First-principles data

At the r2SCAN meta-GGA level, ordered Sn0.1Si0.4Ge0.5 [No. 119] shows a bulk modulus B of 77 GPa.
At the GGA-PBEsol level, Sn4Ge3Si3 [Imm2] (+1.5% uniaxial strain along [001]) shows a density of electronic states g(E) within roughly 0.2 eV on either side of the Fermi level of 0.090 states/eV per atom.
According to GGA-PBE, the tantalum chromium aluminum carbide Ta5Cr3Al2C6 [No. 156] ((0001)-plane biaxial strain: +3%) has a volume per atom of 12 Å^3/atom.
At the MACE-MPA-0 (machine-learned potential) level, the yttrium scandium indium nitride YSc2In3N6 [No. 8] (remark: without LO-TO splitting) shows a top zone-centre optical mode of 553 cm^-1.
At the GFN1-xTB (tight binding) level, zinc blende AlP [No. 216] (remark: without LO-TO splitting) shows a top zone-centre optical mode of 369 cm^-1. In experiments on it, the zone-centre TO phonon is 54.6 meV (300 K).
At the GFN1-xTB (tight binding) level, ordered Ge0.2Si0.8 [No. 160] (uniaxial strain ε = +1.5% along [11-20]) shows a computed E_gap of 0.3 eV. Measurements on Ge0.2Si0.8 (alloy, amorphous) find an optical gap of 1.62 eV (film, hydrogenated (a-Si1-xGex:H), glow discharge).
At the GGA-PBEsol level, the lutetium yttrium aluminum oxide LuYAl2O6 [No. 123] shows a m_e* of 0.44 m0.
According to GGA-PBEsol, NaCl-type CsI (+3% biaxial strain parallel to (111), zero out-of-plane strain) (remark: without LO-TO splitting) has a top zone-centre optical mode of 53 cm^-1. Experimentally, unstrained CsI (Pm-3m) has a highest zone-centre phonon of 63.7 cm⁻¹ (give or take 1.7).
At the GLLB-SC level, Si2N2O [Cmc21] (+1.2% uniaxial strain along [100]) shows a m_e* of 0.48 m0.
According to GGA-PBEsol, the indium gallium zinc oxide InGaZnO4 [No. 160] (uniaxial strain ε = +1% along [11-20]) has a m_e* of 0.17 m0. In the lab, unstrained InGaZnO4 (amorphous) shows an electron mass of 0.34 m_e.
At the GGA-PBEsol level, a free-standing 2D crystal of In6Se5S (uniaxial Δa/a_0 = -1%, with a the shortest lattice vector) shows a m_e* of 0.19 m0.
At the GGA-PBEsol level, ordered InP0.5As0.5 [No. 31] shows a volume per atom of 27 Å^3/atom.